With r2SCAN meta-GGA, we obtain for W₂NiAl₃ (space group #166) a lattice constant a of 4.990 Å, a lattice constant c of 11.36 Å, a density of 10.32 g/cm³, a mean distance to the nearest neighbour of 2.503 Å, a shortest distance from Ni to its first shell of neighbours of 2.378 Å and a longest distance from Ni to its first shell of neighbours of 2.378 Å. Calculations on Zr4IrGa (space group I422) with DFT-LDA yield a calculated band gap of 0.0 eV. Calculations on Fe₅Ga (space group #65) (+1.6% isotropic strain within the (001) plane) with r2SCAN meta-GGA yield a density of states within about 0.2 eV of the Fermi level of 0.558 states/eV per atom, a spin polarisation near the Fermi level of -36.45 %, a largest spin moment on one atom of 2.823 μB, an energy relative to the unstrained cell of 2.580 meV/atom and a mean in-plane stress, positive in tension of 1.950 GPa. With DFT-LDA, we obtain for Cr₃Ge (space group #221) a density of states within about 0.2 eV of the Fermi level of 1.415 states/eV per atom and a mean Fermi velocity of 2.348 10⁵ m/s. Calculations on Bi₂OSe₂ (space group #12) with DFT-LDA yield a calculated band gap of 0.5 eV. With MACE-MPA-0 (machine-learned potential), we obtain for VMnRu₂ (space group #123) a volume of 14 Å³ per atom. Calculations on AgAlO₂ (space group #33) (uniaxial strain ∥ [001]: +4.5%) with r2SCAN meta-GGA yield an energy relative to the unstrained cell of 10.12 meV/atom and a uniaxial stress, positive in tension of 6.083 GPa. With PBEsol+DMFT, we obtain for VRu2Si (space group Fm-3m) (at 2.5 GPa) (remark: not the ground state) a calculated band gap of 0.0 eV. Calculations on SrPbMgO₂ICl (space group #8) with DFT (PBEsol) yield a calculated band gap of 2.9 eV. With SCAN+rVV10, we obtain for Pb₂CdSnSe₄ (space group #160) a formation energy of -0.5 eV per atom. With PET-OMAD-S (machine-learned potential), we obtain for HgAg2SiS4 (space group I-42m) an elastic constant C44 of 23.48 GPa, a Poisson's ratio (Hill average) of 0.368, a longitudinal speed of sound in a polycrystal of 4.060 km/s, a transverse speed of sound in a polycrystal of 1.853 km/s and an elastic Debye temperature of 223.0 K. Calculations on chalcopyrite CdSnAs₂ (under biaxial strain of +1.6% in the (110) plane, other dimensions fixed) with HSE06 hybrid DFT yield an energy relative to the unstrained cell of 5.388 meV/atom and a mean in-plane stress, positive in tension of 1.969 GPa. With HSE06 hybrid DFT, we obtain for HfNbMo2C4 (space group Cmmm) a calculated band gap of 0.0 eV. Calculations on Al2Te5 (space group Cmc21) with rVV10 yield a calculated smallest direct gap of 1.046 eV. With OFR2, we obtain for BaLaIn2 (space group P4/mmm) a calculated band gap of 0.0 eV. Calculations on Ca2TeCl2 (space group P-3m1) with TASK yield a mean electron effective mass of 0.60 electron masses. With DFT (PBEsol), we obtain for ZrFe2Si2 (space group I4/mmm) (on the lattice of GdFe2Si2) a density of states within about 0.2 eV of the Fermi level of 0.765 states/eV per atom. Calculations on Pt3InC (space group Pm-3m) with r2SCAN meta-GGA yield a volume of 15 Å³ per atom. With HSE06 hybrid DFT, we obtain for In2ZnSnN4 (space group Pm) a calculated band gap of 0.6 eV. With PET-OMat-S (machine-learned potential), we obtain for Ag2CuIn (space group Imm2) (remark: doubtful) a formation energy of 0.0 eV per atom. Calculations on Cs₂PoI₆ (space group #87) (under biaxial strain of +4.5% in the (001) plane, other dimensions fixed) with DFT (PBEsol) yield an energy relative to the unstrained cell of 10.95 meV/atom and a mean in-plane stress, positive in tension of 0.733 GPa. With HSE06 hybrid DFT, we obtain for Ti₃Ta₃Si₄ (space group #38) a density of states within about 0.2 eV of the Fermi level of 0.253 states/eV per atom. Calculations on wurtzite InSb (uniaxial strain ∥ [0001]: -0.75%) with r2SCAN meta-GGA yield a volume of 35 Å³ per atom. When unstrained InSb (F-43m) is measured, the volume is 33.85 Å³/atom (diffraction). With mBJ, we obtain for CaZn₃Te₄ (space group #115) a hole mass (harmonic mean over directions) of 0.779 m_e.